First-principles data

At the DFT-r2SCAN level, Nb2PdRh2 (#12) shows a bare Drude plasma energy of 4.58 eV, a minimum unscreened plasma energy over polarizations of 4.32 eV, an energy of the lowest plasmon mode of 11.16 eV, a solar absorptance of an opaque sample of 35 %, a luminous transmittance of a 10 nm thick film of 15 % and a spectral width of the hyperbolic regime of 0.00 eV.
At the DFT-r2SCAN level, Ba3In (#194) shows a spectral width of the hyperbolic regime of 0.00 eV and an average interband dielectric loss factor ε″ over the 800–2500 nm band of 30.
According to DFT-r2SCAN, In5MgRh (#123) has a spectral width of the hyperbolic regime of 0.00 eV and an average interband dielectric loss factor ε″ over the 800–2500 nm band of 56.
At the DFT-r2SCAN level, Cs2SeF6 (P-3m1) shows a calculated direct gap E_g^dir of 4.76 eV.
According to DFT-r2SCAN, Ga2Hf3Ta (#42) (remark: metallic, and in good metals electrons carry most of the heat) has a bulk/shear modulus ratio of 1.61, a speed of sound (longitudinal) of 4.55 km s⁻¹, a transverse wave speed c_T of 2.65 km s⁻¹, an average elastic wave velocity v_m of 2.94 km s⁻¹, a Debye temperature θ_D of 330 K and a κ_min of 0.78 W m-1 K-1.
According to DFT-r2SCAN, BiGaO6Pt (#163) has a plasma frequency of 1.23 eV, an RMS Fermi velocity of 2.03 ×10⁵ m/s, an interconnect figure of merit ρλ of 112 ×10⁻¹⁶ Ω m², a min. plasma freq. of 1.19 eV, a maximum plasma frequency of 1.25 eV and a ρλ product along the best axis of 102 ×10⁻¹⁶ Ω m².
According to r2SCAN + spin-orbit coupling, Ag2Cl5La (#15) has a SOC-induced valence-band spin splitting of 0.00 meV, a linear-in-k valence-band spin-splitting parameter of 0.00 eV Å, a magnitude of the conduction-band spin splitting of 0.00 meV and a conduction-band spin-splitting coefficient α of 0.00 eV Å.
According to DFT-r2SCAN, Sc2AgSi2 (P4/mbm) has an interband part of Im ε(ω) at a photon energy of 3 eV of 9.4 and an interband part of Im ε(ω) at a photon energy of 5 eV of 9.5.
According to r2SCAN+rVV10, Mn2S6Te (#12) has a B_0 of 35 GPa.
At the DFT-r2SCAN level, Ca2Ni2Zn (Immm) shows an average Ca Bader charge of 1.27 e, an average Ni Bader charge of -1.01 e and an average Zn Bader charge of -0.52 e.
According to DFT-r2SCAN, CoIrSb2 (#164) has an interband part of Im ε(ω) at a photon energy of 3 eV of 11 and an interband part of Im ε(ω) at a photon energy of 5 eV of 12.
At the DFT-r2SCAN level, In4Ti2Y (#139) shows a plasma frequency of 2.55 eV, an RMS Fermi velocity of 3.23 ×10⁵ m/s, an interconnect figure of merit ρλ of 26.0 ×10⁻¹⁶ Ω m², a min. plasma freq. of 2.45 eV, a maximum plasma frequency of 2.74 eV and a ρλ product along the best axis of 23.2 ×10⁻¹⁶ Ω m².
At the DFT-r2SCAN level, Ir3RhSi4Sr2 (#115) shows an interband part of Im ε(ω) at a photon energy of 0.5 eV of 59, an interband part of Im ε(ω) at a photon energy of 0.75 eV of 51, an interband part of Im ε(ω) at a photon energy of 1 eV of 42, an interband part of Im ε(ω) at a photon energy of 1.25 eV of 34, an interband part of Im ε(ω) at a photon energy of 1.5 eV of 24 and an interband part of Im ε(ω) at a photon energy of 2 eV of 11.
According to r2SCAN+rVV10, PtSe4 (#14) has a 44 component of the elastic stiffness tensor in Voigt notation of 52.5 GPa, a 55 component of the elastic stiffness tensor in Voigt notation of 8.8 GPa, a 66 component of the elastic stiffness tensor in Voigt notation of 5.9 GPa, a 15 component of the elastic stiffness tensor in Voigt notation of 2.2 GPa, a 25 component of the elastic stiffness tensor in Voigt notation of -0.5 GPa and a 35 component of the elastic stiffness tensor in Voigt notation of 0.8 GPa.
According to DFT-r2SCAN, AgAu3Sr2 (#8) has a 44 component of the elastic stiffness tensor in Voigt notation of 21.6 GPa, a 55 component of the elastic stiffness tensor in Voigt notation of 25.1 GPa, a 66 component of the elastic stiffness tensor in Voigt notation of 20.5 GPa, a 15 component of the elastic stiffness tensor in Voigt notation of 10.8 GPa, a 25 component of the elastic stiffness tensor in Voigt notation of 19.2 GPa and a 35 component of the elastic stiffness tensor in Voigt notation of 6.4 GPa.
At the DFT-r2SCAN level, Al3In2RhSc3 (#189) shows a nearest-neighbour Rh–Al distance of 2.63 Å, a nearest-neighbour In–Al distance of 2.75 Å and a nearest-neighbour Sc–Rh distance of 2.76 Å.
At the DFT-r2SCAN level, CaPtSi3 (#107) shows a wavelength of the reflectance dip of 520 nm and a dip reflectance of 44 %.
According to r2SCAN+U, La8CuMn7O24 (Pm-3m) has a cell volume per atom of 11.8 Å³/atom.
At the r2SCAN shifted to the HSE06 gap level, K3O5RbSb2 (#8) shows a n(589 nm) at 16° from the a axis of 1.76, a principal refractive index at 589 nm (axis inclined 24° to c) of 1.84 and a b-axis refractive index at 589 nm of 1.85.
At the DFT-HSE06 level, AuO2Y (#166) shows a calculated direct gap E_g^dir of 3.61 eV, a calculated band gap including spin-orbit coupling of 3.33 eV and a calculated smallest direct gap including spin–orbit coupling (SOC) of 3.33 eV.
According to DFT-r2SCAN, In3La2Rh4 (#64) has a real dielectric function ε_1(633 nm) of 0.29 and an imaginary part of the dielectric function at 633 nm of 21.
According to DFT-r2SCAN, Au2CaIn5 (#71) has a bare Drude plasma energy of 5.00 eV, a minimum unscreened plasma energy over polarizations of 4.41 eV, an energy of the lowest plasmon mode of 10.90 eV, a LSPR quality factor −ε′/ε″ (λ = 633 nm) of 0.65, a solar absorptance of an opaque sample of 29 % and a luminous transmittance of a 10 nm thick film of 15 %.
At the DFT-r2SCAN level, Ag2PdZn9 (#2) shows a 11 component of the elastic stiffness tensor in Voigt notation of 172 GPa, a 12 component of the elastic stiffness tensor in Voigt notation of 81.1 GPa, a 13 component of the elastic stiffness tensor in Voigt notation of 70.9 GPa, a 22 component of the elastic stiffness tensor in Voigt notation of 152 GPa, a 23 component of the elastic stiffness tensor in Voigt notation of 84.6 GPa and a 33 component of the elastic stiffness tensor in Voigt notation of 185 GPa.
According to r2SCAN+rVV10, HfSiTe (#129) has a cell volume per atom of 22.1 Å³/atom. As measured, HfSiTe (P4/nmm) has a volume of 21.84 Å³/atom (diffraction).
At the r2SCAN shifted to the HSE06 gap level, HOV (#216) shows a n(0) of 2.62, a high-frequency dielectric constant ε_∞ of 6.89, a RI at 589 nm of 2.77, an Abbe no. of 14, a direct optical absorption onset E_onset at 1 μm⁻¹ of 3.79 eV and a calculated absorption threshold measured from the band-gap energy of 0.54 eV.
At the DFT-r2SCAN level, Au6HfSc5 (#71) shows an average Sc Bader charge of 1.65 e, an average Hf Bader charge of 1.80 e and an average Au Bader charge of -1.68 e.
At the r2SCAN+rVV10 level, Se4TeV (#2) shows a N(E_F) with SOC of 0.23 per eV per atom.
According to GW (G₀W₀@r2SCAN), BiO4V (#60) has a calculated E_gap of 4.03 eV.
According to DFT-r2SCAN, Ba3O7Pt2 (#9) has a N(E_F) with SOC of 0.24 per eV per atom.
At the DFT-r2SCAN level, Mg3Pd3In (R-3m) shows a ΔH_f of -0.61 eV/atom.
At the r2SCAN+rVV10 level, Ga2HgS3Te (#1) shows a nearest-neighbour Ga–S distance of 2.28 Å, a nearest-neighbour Hg–S distance of 2.56 Å and a nearest-neighbour Ga–Te distance of 2.60 Å.
At the DFT-r2SCAN level, AcGaOS2 (#57) shows a cell volume per atom of 19.8 Å³/atom.